AgBr6CrK2 (space group Fm-3m) / DFT-PBEsol / atomic volume 29 Å³ per atom
InGa4AsSb4 (space group R3m), +1% biaxial strain in the (0001) plane / DFT-PBEsol / atomic volume 29 Å³ per atom
S6SeSn2Zn5 (space group R3m) / DFT (LDA) / atomic volume 22 Å³ per atom
Si2CGe (space group P-4m2) / PET-OMAD-S (machine-learned potential) / atomic volume 15 Å³ per atom
Mn2O7Ta2 (space group Fd-3m), in the ferromagnetic phase / DFT-PBE / atomic volume 13 Å³ per atom
Cu3In2AlO6 (space group C2/m), +2% uniaxial strain along [100] / CHGNet 0.3.0 (machine-learned potential) / atomic volume 13 Å³ per atom
Ti2Ag (space group I4/mmm), -1.5% uniaxial strain along [110] / EAM (force field) / atomic volume 18 Å³ per atom
ordered Sn0.5Ge0.25Si0.25 (space group Pmm2) / GFN1-xTB (tight binding) / atomic volume 28 Å³ per atom
ordered In0.75Al0.25P0.25As0.75 (space group R3m), -0.75% biaxial strain parallel to (0001) / DFT (LDA) / atomic volume 25 Å³ per atom
BaCd2PAs (space group P4mm) / PET-OMAD-S (machine-learned potential) / atomic volume 29 Å³ per atom
tungsten disulfide (space group P63/mmc), +1.2% biaxial strain parallel to (0001) / PBE+D3(BJ) / atomic volume 18 Å³ per atom [observed: unstrained WS2 (P63/mmc): volume = 17.68 Å³/atom (diffraction)]
ordered PbS0.5Te0.5 (space group R-3m) / PET-MAD-S 1.6 (machine-learned potential) / atomic volume 31 Å³ per atom